Calculated properties

| compound | symmetry | system | lab value | method | remark | result |
|---|---|---|---|---|---|---|
| AsBi | C2/m | - | - | HSE06 hybrid DFT | - | computed bandgap 0.00 eV |
| Bi2Se2Te | I4/mmm | - | Bi2Se2Te (R-3m): formation enthalpy = -128 kJ/mol | rMS-RPBEl | doubtful: it includes the strain energy of another functional's geometry | ΔH_f 0.05 eV per atom |
| Mg2Si2SbPAs2 | C2 | - | - | r2SCAN meta-GGA | - | mean Mg-site bond distance (CN = 4) 2.651 Å |
| C20H16Br2 | P-1 | under biaxial strain of +1.6% in the (001) plane | unstrained C20H16Br2 (P-1): volume = 10.60 Å³/atom (133 K, diffraction) | HSE06+D3 | - | volume per atom 10.9 Å³/atom |
| CdSiN2 | R-3m | - | - | DFT (PBEsol) | doubtful: the cell is unstable against strain in DFT | C11 100.5 GPa; C12 53.44 GPa; C13 77.13 GPa; C33 263.2 GPa; C44 -27.76 GPa |
| RbTlSc2S4 | P-6m2 | - | - | HSE06 hybrid DFT | - | C33 104.1 GPa; C44 27.12 GPa; VRH Poisson's ratio 0.254; v_L (polycrystal) 4.598 km s⁻¹; polycrystalline transverse sound velocity 2.640 km s⁻¹; Debye temperature from elastic constants 303.6 K |
| Ga4SnSb2Se | I-42m | - | - | r2SCAN meta-GGA | - | C33 79.91 GPa; C44 38.53 GPa; VRH Poisson's ratio 0.248; v_L (polycrystal) 4.148 km s⁻¹; polycrystalline transverse sound velocity 2.402 km s⁻¹; Debye temperature from elastic constants 261.7 K |
| LaCdAg3Si2 | Amm2 | - | - | DFT (PBEsol) | - | ΔH_f -0.36 eV per atom |
| Mg4ZnTe5 | R-3m | - | - | r2SCAN meta-GGA | - | ΔH_f -0.82 eV per atom |
| MnNiGe | P6_3/mmc | - | - | SevenNet-l3i5 (machine-learned potential) | - | volume per atom 12.5 Å³/atom |
| Ta8Nb2Pt | C2/m | - | - | r2SCAN meta-GGA | - | mean Pt-site bond distance (CN = 8) 2.837 Å |
| Mg2As2O7 (magnesium pyroarsenate) | C2/m | constrained to the Mg2Ta2O7 lattice | - | HSE06+BSE | - | median photon energy of the optical transitions 9.001 eV |
| V2MoIr9 | P4/mmm | - | - | SevenNet-0 (machine-learned potential) | - | modulus of rigidity (Hill average) 91.90 GPa; modulus of elasticity (Hill average) 250.7 GPa; C11 382.3 GPa; C12 270.0 GPa; C13 269.9 GPa; C33 382.0 GPa |
| CuGa2PS2 | I-4m2 | +4.5% strain along the [001] axis, no transverse cell relaxation | - | MACE-MPA-0 (machine-learned potential) | - | strain-induced change in total energy 10.59 meV atom⁻¹; σ (uniaxial, tension positive) 3.713 GPa |
| Mg2Cu4SiGeS6Se2 | Cm | at 20 GPa | - | r2SCAN meta-GGA | - | computed lowest direct band-gap energy E_dir 1.152 eV |
| Na2H4InO4Cl | P4/nmm | - | - | DFT (PBEsol) | - | electron band mass 0.46 m0 |